B<sub>4</sub>ScTa<sub>3</sub> in Pmm2 was studied in DFT-PBEsol, where its volume equals 11.5 Å³ per atom.
Within rev-vdW-DF2, Pb2Bi2Te5 in P-3m1 is found to have a volume of 34.2 Å³ per atom.
Within DFT-PBEsol, PbS<sub>2</sub> (lead(IV) sulfide) in P4/nmm is found to have a volume of 21.6 Å³ per atom.
Cl<sub>5</sub>MnNa<sub>3</sub> in I4/mcm was studied in r2SCAN+rVV10, where its volume equals 22.9 Å³ per atom.
LuAlH6 in R-3m was studied in PET-OMat-S (machine-learned potential), where its volume equals 8.0 Å³ per atom.
Cu<sub>2</sub>GeMnS<sub>4</sub> in I-42m (biaxially strained by +1% in the (001) plane) was studied in DFT-PBEsol, where its volume equals 18.7 Å³ per atom.
La<sub>4</sub>Mg<sub>4</sub>N<sub>4</sub>O<sub>3</sub>S in Cm was studied in DFT-HSE06, where its volume equals 17.5 Å³ per atom.
NbW3Mo in Fmm2 was studied in PET-OMat-S (machine-learned potential), where its volume equals 16.5 Å³ per atom.
AlCo<sub>3</sub>IrTi<sub>3</sub> in C222<sub>1</sub> was studied in DFT-r2SCAN, where its volume equals 13.4 Å³ per atom.
In experiments on unstrained PbSnO3 (Fd-3m), the volume is 15.39 Å³/atom (diffraction). Within DFT-r2SCAN, PbSnO<sub>3</sub> (lead metastannate) in R-3 (uniaxial strain ε = +3% along [1-100]) is found to have a volume of 17.1 Å³ per atom.
SSe<sub>9</sub>Sn<sub>3</sub>Zr<sub>2</sub> in P3m1 was studied in PET-MAD-S 1.6+D3(BJ) (machine-learned potential), where its volume equals 25.6 Å³ per atom.
BaIn<sub>2</sub> in P6/mmm was studied in WC, where its volume equals 32.3 Å³ per atom.
Au<sub>2</sub>GaSn<sub>2</sub> in Cmc2<sub>1</sub> (uniaxial strain ε = -1.2% along [010]) was studied in DFT-HSE06, where its volume equals 24.2 Å³ per atom.
When unstrained Mo3Te4 (R-3) is measured, the volume is 24.94 Å³/atom (293 K, diffraction). Within HISS, Mo<sub>3</sub>Te<sub>4</sub> in R-3 (uniaxial strain ε = -2% along [0001]) is found to have a volume of 25.5 Å³ per atom.
Within r2SCAN+D3(BJ), V5Se2 in I4/mmm is found to have a volume of 15.2 Å³ per atom.
When ScVO4 (I41/amd) is measured, the volume is 11.79 Å³/atom (296 K, diffraction). zircon-type scandium vanadate was studied in PET-OMAD-S+D3(BJ) (machine-learned potential), where its volume equals 11.4 Å³ per atom.